DFT results

[DFT-r2SCAN] LuMo4Na5O16 in No. 88 (remark: without LO-TO splitting): top optical phonon = 935 cm-1
[DFT-r2SCAN] orthorhombic AgCl2Cs: volume = 30.1 Å³/atom; vs lab value: volume 29.84 Å³/atom (diffraction)
[DFT-r2SCAN] BaBiF6Na in No. 143: density = 5.87 g/cm³, energy above competing phases = 22 meV/atom, cohesive energy = 4.41 eV/atom
[r²SCAN+rVV10] gold sesquioxide in No. 43: energy of formation = -0.17 eV/atom; vs lab value: formation enthalpy -12.98 kJ/mol, or -0.02691 eV/atom (298 K)
[DFT-r2SCAN] hexagonal perovskite Ba5Nb4O15: density = 6.24 g/cm³, energy above competing phases = -42 meV/atom, cohesive energy = 6.48 eV/atom
[a calculation of effective masses (r²SCAN on HSE06's structure, without spin-orbit coupling)] orthorhombic dicalcium silicide: mean hole mass = 0.57 mₑ, density-of-states mass of the electrons = 0.39 mₑ, electron mass in the lightest direction = 0.14 mₑ, electron mass in the heaviest direction = 0.72 mₑ, electrons' distance to the next band at their edge = 0.80 eV, density-of-states mass of the holes = 0.92 mₑ
[GW (G0W0@r²SCAN)] La2N2OSr in No. 156: calculated band gap = 2.36 eV
[DFT-HSE06] BaIr2AsP in P31: calculated least direct gap = 0.41 eV
[DFT-r2SCAN] CaSi2Tc2 in No. 139: bulk modulus = 124 GPa
[r²SCAN+rVV10] AgFeSe2 in No. 115: energy of formation = -0.26 eV/atom
[DFT-r2SCAN] Cu2NaS2 in No. 164: volume = 17.1 Å³/atom
[r²SCAN+rVV10] AlAs3CdSi in No. 20: lowest optical vibration at Γ = 49 cm⁻¹, highest vibration at Γ, with the longitudinal shift = 419 cm⁻¹